DFT results

optB88-vdW predicts that ZrSiS (P4/nmm) (remark: the same as without the splitting, since it is a metal in optB88-vdW) has a highest zone-center phonon frequency with LO-TO splitting of 335 cm-1.

LAK predicts that double perovskite Ba2MgWO6 (Fm-3m) (on the r2SCAN structure) has a theoretical energy gap of 3.52 eV.

BLYP gives orthorhombic Al₂W₃O₁₂ a highest zone-center phonon frequency with LO-TO splitting of 1002 cm-1.

HSE gives rhombohedral B₄C a cell parameter along the c axis of 12.031 angstrom. Measurements on it find a = 5.6, c = 12.07 Å.

GGA-PBEsol gives rock-salt CsH (Fm-3m) a unit cell dimension a of 6.248 angstrom. In experiments on CsH (Fm-3m), a = 6.38 Å (NaCl type (B1)).

GGA-PBEsol gives C15 YAl₂ a C33 of 182 GPa, a C44 of 59.9 GPa and a C66 of 59.9 GPa.

r2SCAN0 gives Cs2PdSe8 (I41/acd) a theoretical energy gap of 3.02 eV.

PBE0 predicts that rock-salt MgS has an atomic volume of 17.6 Å3/atom. In experiments on it, the volume is 17.61 Å³/atom (diffraction).